Computed values

At the PET-MAD-S 1.6 (machine-learned potential) level, CsMgF3 (space group Pm-3m) (started as Pm-3m) shows an enthalpy of formation of -3.48 eV atom⁻¹.
According to HSE, cubic Ru₂FeAl (space group Fm3̄m, No. 225) (spins parallel) has a maximum atom-resolved spin moment of 3.389 Bohr magnetons.
At the r²SCAN level, Cr3Pd (space group Pm-3n) shows a cell volume per atom of 12.3 Å3/atom.
At the BEEF-vdW level, triclinic Zn₂GeSiAs₄ (space group P1, No. 1) (remark: doubtful: it includes the strain energy of another functional's geometry) shows an enthalpy of formation of -0.11 eV atom⁻¹.
At the r²SCAN level, hexagonal lanthanum aluminum germanide (LaAlGe) (space group P6̄m2, No. 187) shows a cell volume per atom of 23.6 Å3/atom. As measured, LaAlGe (I41md) has a volume of 23.23 Å³/atom (diffraction).
According to PET-OMat-S (machine-learned potential), rhombohedral GaBSb₂ (space group R3m, No. 160) has a Voigt–Reuss–Hill shear modulus of 35.07 GPa, a VRH-averaged elastic modulus E of 88.47 GPa, an elastic stiffness constant C11 of 106.3 GPa, an elastic stiffness constant C12 of 30.94 GPa, an elastic stiffness constant C13 of 37.64 GPa and an elastic stiffness constant C33 of 135.6 GPa.
According to SevenNet-l3i5 (machine-learned potential), rhombohedral Sc₅Hf₃N₈ (space group R3̄m, No. 166) has an enthalpy of formation of -1.96 eV atom⁻¹.
According to HSE06+D3(BJ), monoclinic benzene (C₆H₆) (space group P2₁/c, No. 14) has a computed electronic band gap of 5.35 eV.
At the r2SCAN+D3(BJ) level, MgCdGe2As4 (space group C2) (C2 order) (remark: doubtful: it includes the strain energy of another functional's geometry) shows an enthalpy of formation of -0.24 eV atom⁻¹.
According to rev-vdW-DF2, trigonal ordered SnSe₁.₅Te₀.₅ (space group P3m1, No. 156) has a computed electronic band gap of 0.00 eV.
According to HSE, orthorhombic NbMoAgAl₅ (space group Pmm2, No. 25) has a cell volume per atom of 15.6 Å3/atom.
According to PET-OMat-S (machine-learned potential), orthorhombic Ce₂Cu₂Cd (space group Immm, No. 71) (remark: without LO-TO splitting) has a highest optical phonon frequency at Γ of 165 cm⁻¹.